We ran MACE-MPA-0 (machine-learned potential) on Ru4Ni (Immm) and found that its formation energy is 0.1 eV/atom.
We ran DFT-HSE06 on a neutral H interstitial in Hf3Zr4N7 (C2/m) (42-atom cell) and found that its near-Fermi-level density of states (DOS, window half-width ≈ 0.4 eV) is 0.266 states/eV per atom.
We ran DFT-HSE06 on Hf7TiZn2Ge2C4 (Cm, no. 8) (close pair) and found that its near-Fermi-level density of states (DOS, window half-width ≈ 0.4 eV) is 0.317 states/eV per atom.
We ran DFT-r2SCAN on the (100) surface of Sc2Au2Zn3 (C2/m) (13.2 Å film) and found that its surface energy σ is 1.4 J/m^2.
When TaMoRuCoRh4 (Amm2, no. 38) is calculated with DFT-PBEsol, the volume per atom is 14 Å³/atom.
When Ga2Al3O8 (C2/m, no. 12) is calculated with DFT-r2SCAN, the unit-cell parameter a is 9.745 Å, the cell parameter along the b axis is 5.712 Å, the c-axis lattice parameter is 4.898 Å, the theoretical density is 4.569 g/cm3, the average nearest-neighbor distance ⟨dNN⟩ is 1.859 Å and the lattice angle β of the conventional cell is 111.7 deg.
When a Zn-on-Hg substitution (next to 4 Te) in ordered HgS0.25Te0.75 (P-4m2, no. 115) (1 in 16) is calculated with PET-OMat-S (machine-learned potential), the substitutional energy is -0.6 eV.
We ran SOGGA on a neutral Ga-on-P antisite (site 4 of 4) in GaAl6P4As3 (R3m, no. 160) (42-atom cell, from the pure elements) (remark: doubtful: it includes the strain energy of another functional's geometry) and found that its E_form is 3.4 eV.
When Br substituting for O (site 1 of 2) in Sn3O4 (P21/c) (1 in 16) is calculated with HSE06+D3(BJ) (remark: doubtful: it includes the strain energy of another functional's geometry), the substitutional energy is 4.2 eV.
When Sc4Co6InGa (P-3m1, no. 164) is calculated with PET-OMat-S (machine-learned potential), the bulk elastic modulus is 117 GPa.
We ran DFT (LDA) on a two-dimensional crystal of At2Br (C2, no. 5) (1 layer) and found that its ionisation energy is 5.9 eV.
When a neutral B vacancy in CsB3H3 (Fm-3m) (28-atom cell) is calculated with revTPSS, the net spin magnetization integrated over the cell is 1 μB and the highest spin magnetic moment among all atomic sites is 0.129 μB.
We ran DFT-r2SCAN on Ti2Sn (P63/mmc, no. 194) and found that its near-Fermi-level density of states (DOS, window half-width ≈ 0.4 eV) is 0.773 states/eV per atom.
When La4MnOS6 (P63mc, no. 186) is calculated with DFT-r2SCAN (remark: not the ground state), the unit-cell parameter a is 9.518 Å and the c-axis lattice parameter is 6.855 Å. In experiments on it, a = 9.477, c = 6.825 Å (diffraction).
We ran DFT-r2SCAN on a Zr-on-Ga substitution in chalcopyrite CuGaTe2 (I-42d, no. 122) (1 in 8) and found that its computed largest energy gap near the Fermi level is 0.369 eV and its computed E_LUMO − E_HOMO is 0.206 eV. When undoped CuGaTe2 (chalcopyrite, I-42d) is measured, the band gap is 1.23 eV.
When VGa3 (I4/mmm, no. 139) is calculated with DFT-PBEsol, the near-Fermi-level density of states (DOS, window half-width ≈ 0.4 eV) is 0.338 states/eV per atom.